Computed values

NaK2Cl3 in I4/mmm / DFT-r2SCAN / theoretical density: 2.020 g/cm^3 / average nearest-neighbor distance: 2.944 angstrom / lattice constant a: 4.337 angstrom / lattice constant c: 18.14 angstrom / average nearest-neighbor distance at the 6-coordinate K site: 3.080 angstrom
ordered Ta1.5Nb0.5W in P4/mmm / DFT-r2SCAN / theoretical density: 16.14 g/cm^3 / average nearest-neighbor distance: 2.796 angstrom / lattice constant a: 3.240 angstrom / lattice constant c: 9.838 angstrom / average nearest-neighbor distance at the 8-coordinate W site: 2.793 angstrom
HgSe in C2/m / rVV10 / theoretical density: 8.816 g/cm^3 / average nearest-neighbor distance: 2.670 angstrom / lattice constant a: 7.492 angstrom / lattice parameter b: 4.145 angstrom / lattice constant c: 7.058 angstrom / lattice angle β of the conventional cell: 106.1 deg [experiment: HgSe (sphalerite, F-43m): density 8.25 g/cm³]
Be2ZnHgS4 in P-42m / DFT-HSE06 / theoretical density: 4.698 g/cm^3 / average nearest-neighbor distance: 2.221 angstrom / lattice constant a: 5.193 angstrom / lattice constant c: 5.403 angstrom / average nearest-neighbor distance at the 4-coordinate Be site: 2.154 angstrom
GaInZnTe2Se2 in C2 / DFT-HSE06 / theoretical density: 5.349 g/cm^3 / average nearest-neighbor distance: 2.538 angstrom / lattice constant a: 8.213 angstrom / lattice parameter b: 11.88 angstrom / lattice constant c: 5.870 angstrom / lattice angle β of the conventional cell: 134.0 deg
cubic perovskite KTO, initial space group P4mm / DFT-r2SCAN / theoretical density: 7.006 g/cm^3 / average nearest-neighbor distance: 2.160 angstrom / lattice constant a: 3.990 angstrom / shortest Ta–X distance (X any atom): 1.995 angstrom [experiment: density 7.012 g/cm³ (cubic perovskite), a = 3.988 Å (cubic perovskite)]
BiSb3Se6 in Pm / rVV10 / theoretical density: 6.071 g/cm^3 / average nearest-neighbor distance: 2.863 angstrom / lattice constant a: 7.207 angstrom / lattice parameter b: 4.153 angstrom / lattice constant c: 9.874 angstrom / lattice angle β of the conventional cell: 104.1 deg
MnTi4 in I4/m / DFT-r2SCAN / theoretical density: 5.248 g/cm^3 / average nearest-neighbor distance: 2.542 angstrom / lattice constant a: 7.182 angstrom / lattice constant c: 3.023 angstrom / average nearest-neighbor distance at the 8-coordinate Mn site: 2.542 angstrom
Ir2EuBaGe6 in Amm2 / DFT-PBEsol / theoretical density: 9.213 g/cm^3 / average nearest-neighbor distance: 2.596 angstrom / lattice constant a: 6.317 angstrom / lattice parameter b: 6.283 angstrom / lattice constant c: 10.08 angstrom / average nearest-neighbor distance at the 17-coordinate Eu site: 3.375 angstrom
GaBNP in Pmc2_1 / DFT-r2SCAN / theoretical density: 4.408 g/cm^3 / average nearest-neighbor distance: 1.798 angstrom / lattice constant a: 3.231 angstrom / lattice parameter b: 5.682 angstrom / lattice constant c: 5.151 angstrom / average nearest-neighbor distance at the 2-coordinate Ga site: 1.987 angstrom
ScPt2Cd in I-4m2 / DFT-r2SCAN / theoretical density: 13.35 g/cm^3 / average nearest-neighbor distance: 2.783 angstrom / lattice constant a: 3.935 angstrom / lattice constant c: 8.795 angstrom / average nearest-neighbor distance at the 12-coordinate Cd site: 2.895 angstrom
MgSe (magnesium selenide) in R3m / DFT-r2SCAN / theoretical density: 3.275 g/cm^3 / average nearest-neighbor distance: 2.571 angstrom / lattice constant a: 4.210 angstrom / lattice constant c: 30.71 angstrom / shortest Mg–X distance (X any atom): 2.569 angstrom [experiment: MgSe (phase not stated): density 4.21 g/cm³]
Sc6Bi3TeSe2 in C2/m / DFT-r2SCAN / theoretical density: 6.681 g/cm^3 / average nearest-neighbor distance: 2.830 angstrom / lattice constant a: 7.098 angstrom / lattice parameter b: 12.28 angstrom / lattice constant c: 7.147 angstrom / lattice angle β of the conventional cell: 109.3 deg
CdK2Rb2Sb2 in R-3m / DFT-r2SCAN / theoretical density: 3.032 g/cm^3 / average nearest-neighbor distance: 3.217 angstrom / lattice constant a: 6.227 angstrom / lattice constant c: 29.60 angstrom / mean radius of the first coordination shell around the antimony site: 2.665 angstrom
half-Heusler titanium cobalt antimonide, +1.5% (001) biaxial strain / DFT-PBEsol / theoretical density: 7.554 g/cm^3 / average nearest-neighbor distance: 2.537 angstrom / minimum distance from Ti to its nearest neighbors: 2.537 angstrom / longest Ti–neighbour distance in the first coordination sphere: 2.537 angstrom / εzz (z normal to the (001) plane): -0.920 %
AuTi2Hf in P4/mmm / DFT-r2SCAN / theoretical density: 10.70 g/cm^3 / average nearest-neighbor distance: 2.882 angstrom / lattice constant a: 3.052 angstrom / lattice constant c: 7.856 angstrom / average nearest-neighbor distance at the 12-coordinate Ti site: 2.963 angstrom
Ga2InIr3Hf3Mg3 in Imm2 / DFT-HSE06 / theoretical density: 11.95 g/cm^3 / average nearest-neighbor distance: 2.744 angstrom / lattice constant a: 4.549 angstrom / lattice parameter b: 13.64 angstrom / lattice constant c: 6.445 angstrom / mean In–neighbor distance (8 nearest neighbors): 2.847 angstrom
ordered GeS0.5Se1.5 in P-1 / r2SCAN+rVV10 / theoretical density: 5.054 g/cm^3 / average nearest-neighbor distance: 2.483 angstrom / lattice constant a: 6.576 angstrom / lattice parameter b: 7.093 angstrom / lattice constant c: 7.093 angstrom / average nearest-neighbor distance at the 6-coordinate Ge site: 2.517 angstrom
CoNi2Cs2S4 in Fmmm / DFT-HSE06 / theoretical density: 4.162 g/cm^3 / average nearest-neighbor distance: 2.498 angstrom / lattice constant a: 5.922 angstrom / lattice parameter b: 10.05 angstrom / lattice constant c: 15.30 angstrom / mean Ni–neighbor distance (4 nearest neighbors): 2.216 angstrom
CaF2 (calcium fluoride) in P4_2/mnm / DFT-r2SCAN / theoretical density: 2.707 g/cm^3 / average nearest-neighbor distance: 2.252 angstrom / lattice constant a: 5.176 angstrom / lattice constant c: 3.575 angstrom / shortest Ca–X distance (X any atom): 2.252 angstrom [experiment: CaF2 (Fm-3m): density 3.18 g/cm³ (natural)]
Zr2HfGeO8 in I-4 / DFT-r2SCAN / theoretical density: 7.120 g/cm^3 / average nearest-neighbor distance: 1.937 angstrom / lattice constant a: 5.001 angstrom / lattice constant c: 10.47 angstrom / mean Ge–neighbor distance (4 nearest neighbors): 1.779 angstrom / mean Hf–neighbor distance (4 nearest neighbors): 2.024 angstrom
Au2SnCuIn2 in P-4m2 / DFT-r2SCAN / theoretical density: 10.11 g/cm^3 / average nearest-neighbor distance: 2.765 angstrom / lattice constant a: 4.533 angstrom / lattice constant c: 6.441 angstrom / average nearest-neighbor distance at the 8-coordinate Sn site: 3.016 angstrom
Ta2TiV2N5 in P3m1 / DFT-r2SCAN / theoretical density: 9.950 g/cm^3 / average nearest-neighbor distance: 2.124 angstrom / lattice constant a: 2.859 angstrom / lattice constant c: 13.71 angstrom / average nearest-neighbor distance at the 6-coordinate Ti site: 2.150 angstrom
AgMgO2 in Cmmm / DFT-r2SCAN / theoretical density: 6.161 g/cm^3 / average nearest-neighbor distance: 2.195 angstrom / lattice constant a: 6.316 angstrom / lattice parameter b: 8.867 angstrom / lattice constant c: 3.160 angstrom / average nearest-neighbor distance at the 6-coordinate Mg site: 2.229 angstrom